compound & space group & case & observed & method & remark & result \\
\hline
Li$_2$CuW$_2$O$_8$ & P$\bar{1}$, No. 2 & -3% strain applied along the [100] axis & unstrained Li2CuW2O8 (P-1): ordered moment 0.65 μB (for Cu, 1.5 K, neutron powder diffraction) & revPBE & - & highest spin moment of any atom 0.573 μ_B \\
PtNiGeSi & P21 & - & - & GGA-PBEsol & doubtful: it includes the strain energy of another functional's geometry & ΔH$_f$ -0.35 eV/atom \\
BaCa$_2$Sb$_2$ & Cmc2$_1$, No. 36 & - & - & GGA-PBEsol & - & crystal density 4.364 g/cm3; average nearest-neighbor distance 3.186 Å; length of lattice vector a 5.038 Å; lattice parameter b 19.31 Å; lattice constant c 7.213 Å; mean first-shell distance ⟨R⟩ for the Sb site 3.282 Å \\
NbP & I4$_1$md, No. 109 & pressurized to 4 GPa & - & GGA-PBEsol & - & lowest optical-branch frequency at the BZ center (negative for an imaginary mode) 189.5 cm^-1 \\
alpha′-CoFe & - & - & ordered moment 3.05 μB (ordered CsCl type, for Fe, approximate) & r²SCAN & - & D(E) averaged from about 0.2 eV below to about 0.2 eV above E$_F$ 0.363 states/eV per atom; average band velocity magnitude at E$_F$ 5.714 10⁵ m/s; spin polarisation near the Fermi level -23.80 %; highest spin moment of any atom 3.045 μ_B \\
InAlBi$_2$ & R3m, No. 160 & +0.8% biaxial strain parallel to (0001) & - & GGA-PBEsol & - & average volume per atom 35.1 Å3/atom \\
Mo$_2$Ir & Fm$\bar{3}$m, No. 225 & - & - & GGA-PBE & - & average volume per atom 18.2 Å3/atom \\
MnSnSe$_3$ & R3, No. 146 & - & - & GGA-PBEsol & - & magnetic moment 0.69 μ_B/atom \\
Ge$_3$C & Cm, No. 8 & - & - & GGA-PBEsol & - & ΔH$_f$ 0.52 eV/atom \\
YAlO$_3$ & I4/mcm, No. 140 & - & YAlO3 (P63/mmc): volume 12.34 Å³/atom (diffraction) & GGA-PBE & - & average volume per atom 10.3 Å3/atom \\
TaSi$_5$Ge$_6$ & P$\bar{4}$m2, No. 115 & - & - & r2SCAN+rVV10 & - & D(E) averaged from about 0.4 eV below to about 0.4 eV above E$_F$ 0.286 states/eV per atom \\
Zn$_4$HfGeSi$_2$N$_8$ & P1, No. 1 & - & - & PET-OMat-S (machine-learned potential) & - & lowest optical-branch frequency at the BZ center (negative for an imaginary mode) 111.1 cm^-1 \\